{"formula": "Cu6AlGa", "sg": "Pmm2", "case": "at 15 GPa", "xc": "PBE", "cell volume per atom [Å3/atom]": 11.5}
{"formula": "AlBa₄Sn₃", "sg": "Pmm2", "case": "+1.2% biaxial strain in the (001) plane", "xc": "RPBE", "cell volume per atom [Å3/atom]": 41.9}
{"formula": "iron(II) sulfide", "case": "two-dimensional (2D) nanosheet", "xc": "r2SCAN", "density of electronic states g(E) within roughly 0.2 eV on either side of the Fermi level [states/eV per atom]": 0.451}
{"formula": "4H diamond (carbon)", "measured": "C (diamond, Fd-3m): Debye temperature = 1860 K", "xc": "LDA", "Debye temperature from elastic constants [K]": 2274}
{"formula": "AgCuIn2", "sg": "P3m1", "xc": "PBEsol", "remark": "doubtful", "Drude plasma energy ħω_p along the c axis [eV]": 7.654}
{"formula": "C₃GePb₄", "sg": "P4̄3m", "xc": "PET-MAD-S 1.6 (machine-learned potential)", "cell volume per atom [Å3/atom]": 21.9}
{"formula": "CdZn4Te5", "sg": "I-4m2", "case": "+1% biaxial strain in the (001) plane", "xc": "LDA", "E_strain [meV per atom]": 1.052, "avg. in-plane stress (+ = tension) [GPa]": 0.570}
{"formula": "CoFeLa₂O₆", "sg": "P4/mmm", "xc": "PBE", "theoretical E_gap [eV]": 0.00}
{"formula": "cubic nickel oxide", "case": "+1.6% biaxial strain in the (110) plane, other dimensions held", "xc": "PBE", "remark": "not the ground state", "mean nearest-neighbour (NN) spacing [Å]": 2.125, "minimum first-shell coordination distance d_min of Ni [Å]": 2.125, "longest Ni bond length in the first coordination shell [Å]": 2.142}
{"formula": "Bi₂Ge₂Te₅", "sg": "Cm", "case": "+1.6% biaxial strain in the (001) plane", "xc": "LDA", "cell volume per atom [Å3/atom]": 31.8}
{"formula": "zinc-blende AlP", "sg": "F-43m", "case": "-1% biaxial strain in the (110) plane", "measured": "unstrained AlP (F-43m): band gap = 2.45 eV (300 K)", "xc": "r2SCAN+D3(BJ)", "theoretical E_gap [eV]": 1.84}
{"formula": "B₄CHf₅", "sg": "R3̄m", "xc": "MACE-MPA-0 (machine-learned potential)", "stiffness matrix element C44 [GPa]": 141.6, "ν (Hill average)": 0.280, "longitudinal wave velocity of the polycrystalline aggregate [km s⁻¹]": 5.344, "speed of sound (shear waves, polycrystal) [km s⁻¹]": 2.955, "Debye temperature from elastic constants [K]": 407.1}
{"formula": "O₄SSeZn₆", "sg": "P3̄m1", "xc": "PBE+D3(BJ)", "density of electronic states g(E) within roughly 0.4 eV on either side of the Fermi level [states/eV per atom]": 0.092}
{"formula": "O₁₃P₂Pb₄Sn₂", "sg": "Imm2", "xc": "MACE-MPA-0 (machine-learned potential)", "cell volume per atom [Å3/atom]": 12.9}
{"formula": "AgGaS₄Zn₂", "sg": "Pmn2₁", "xc": "SevenNet-l3i5 (machine-learned potential)", "remark": "without LO-TO splitting", "maximum zone-center phonon frequency (no LO-TO splitting) [1/cm]": 337}
{"formula": "Cl₂EuO₂Zr", "sg": "P4mm", "xc": "PBEsol", "maximum site-projected spin moment [μ_B]": 6.489}
{"formula": "N₄Nb₃Ta", "sg": "Pmm2", "xc": "PBE", "lowest zone-center optical phonon frequency (negative if imaginary) [1/cm]": 170.8}
{"formula": "B2 cesium chloride", "case": "+1.5% biaxial strain in the (001) plane", "measured": "CsCl (Pm-3m): highest zone-centre phonon = 101 cm⁻¹ (film, far-infrared transmission)", "xc": "PBE", "remark": "without LO-TO splitting", "maximum zone-center phonon frequency (no LO-TO splitting) [1/cm]": 67}
{"formula": "AuCuSb", "sg": "P4/nmm", "xc": "r2SCAN", "density of electronic states g(E) within roughly 0.4 eV on either side of the Fermi level [states/eV per atom]": 0.350}
{"formula": "MoReSe4", "case": "sheet", "xc": "PBE", "density of electronic states g(E) within roughly 0.2 eV on either side of the Fermi level [states/eV per atom]": 0.473}
{"formula": "α-tin", "case": "-1.5% biaxial strain in the (001) plane", "xc": "LDA", "lowest zone-center optical phonon frequency (negative if imaginary) [1/cm]": 196.4}
{"formula": "Sc4GeAlC2", "sg": "P-6m2", "xc": "rev-vdW-DF2", "theoretical E_gap [eV]": 0.00}
{"formula": "tricalcium tungstate", "sg": "R3̄", "case": "-1% biaxial strain in the (0001) plane", "measured": "unstrained Ca3WO6 (P21/c): volume = 12.91 Å³/atom (diffraction)", "xc": "CHGNet 0.3.0 (machine-learned potential)", "cell volume per atom [Å3/atom]": 14.3}
{"formula": "Cs₂F₆FeNa", "sg": "Fm3̄m", "measured": "volume = 16.68 Å³/atom (diffraction)", "xc": "PET-OMat-S (machine-learned potential)", "cell volume per atom [Å3/atom]": 17.5}
{"formula": "S₄SnV", "sg": "P3m1", "case": "-0.75% biaxial strain in the (0001) plane", "xc": "PBE+D3(BJ)", "perpendicular strain ε⊥ along the (0001) normal [%]": 0.471}
{"formula": "CdI2-type palladium ditelluride", "xc": "rev-vdW-DF2", "(ρλ)_ab [10⁻¹⁶ Ω m²]": 12.39}
{"formula": "InHF2", "sg": "P4/mmm", "xc": "PBEsol", "cell volume per atom [Å3/atom]": 16.2}
{"formula": "Ge₆PbSi₅", "sg": "Pmm2", "xc": "PET-OMAD-S (machine-learned potential)", "lowest zone-center optical phonon frequency (negative if imaginary) [1/cm]": 34.82}
{"formula": "GeSiZr₂", "sg": "Pmmm", "case": "on the lattice of Ti2SiGe", "xc": "PBE", "mean carrier speed at the Fermi energy [10⁵ m/s]": 6.061}
{"formula": "Sc2ZnSn", "sg": "P4/mmm", "case": "on the lattice of Sc2ZnPb", "xc": "PBE", "theoretical E_gap [eV]": 0.00}
{"formula": "Cu₄In₃Sn", "sg": "Pmm2", "case": "+1.2% uniaxial strain along [001]", "xc": "r2SCAN", "remark": "doubtful", "E_strain [meV per atom]": 0.764}
{"formula": "KLaO₆Ti₂", "sg": "P4/mmm", "case": "-2.4% biaxial strain in the (001) plane", "xc": "PBE", "remark": "doubtful", "orientationally averaged effective hole mass (harmonic average) [m₀]": 1.148}